1. LiZnP in F-43m: r2SCAN meta-GGA bulk modulus B0 70 GPa
2. (101)-oriented tetragonal BaCr2As2 surface in I4/mmm, #139, 11.5 Å thick film: DFT (PBEsol) (remark: not the ground state; doubtful) net magnetization 1.0 μ_B/atom
3. (010)-oriented orthorhombic In2GaP2As surface in Imm2, #44, 6.1 Å thick film: HSE06@PBE theoretical energy gap 1.1 eV
4. HfNbCN in P4/mmm: DFT (PBE) near-Fermi-level density of states (DOS, window half-width ≈ 0.2 eV) 0.369 states/eV per atom, Fermi velocity averaged over the Fermi surface 7.653 10⁵ m/s
5. Nb4S5Te3 in Cm: PBE+D3(BJ) V/N 21 Å³/atom
6. In2AlP2Sb in Imm2: DFT (PBEsol) CBM effective mass 0.06 mₑ
7. SbAs in R3m, (11-20) surface, 6.1 Å film: AM05 surface energy per unit area 0.5 J m⁻²
8. triclinic Se2S7 in P1, #1: PBE+D3(BJ) (remark: doubtful) directional harmonic mean hole mass ⟨1/mh*⟩⁻¹ 0.585 mₑ
9. hexagonal HfMoN2 in P-6m2, #187: revPBE near-Fermi-level density of states (DOS, window half-width ≈ 0.2 eV) 0.269 states/eV per atom, Fermi velocity averaged over the Fermi surface 2.430 10⁵ m/s
10. Fe2ZrSi2 in I4/mmm, (100) surface, 7.6 Å film: DFT (PBEsol) (remark: doubtful) work function φ 4.8 eV
11. GaAl4P5 in Imm2, neutral Ga-on-P antisite (next to 4 Al), 30-atom cell, from the pure elements: PBEsol+D3 (remark: doubtful: it includes the strain energy of another functional's geometry) defect formation enthalpy ΔHf 3.7 eV
12. (100)-oriented monoclinic IrCo6 surface in C2/m, #12, 4.1 Å thick film: DFT (PBEsol) theoretical energy gap 0.0 eV
13. rhombohedral AuGaSeTe in R3m, #160: rVV10 near-Fermi-level density of states (DOS, window half-width ≈ 0.2 eV) 0.202 states/eV per atom, Fermi velocity averaged over the Fermi surface 3.990 10⁵ m/s
14. trigonal Mg2Zn2SSe3 in P3m1, #156, Al_Zn center (next to 4 Se), x_Al = 12.5%: DFT-LDA (remark: doubtful) total spin magnetic moment of the cell 0.000 μB, largest single-site spin moment (m_max) 0.000 μB
15. tetragonal YRu2Si2 in I4/mmm, #139: r2SCAN meta-GGA unit-cell edge length a 4.167 Å, unit-cell edge length c 9.534 Å; vs measured: a = 4.158, c = 9.546 Å (ThCr2Si2-type body-centered tetragonal, quoted experimental structure)
16. (10-10)-oriented trigonal CoCuSn2 surface in P-3m1, #164, 3.4 Å thick film: r2SCAN meta-GGA work function φ 4.6 eV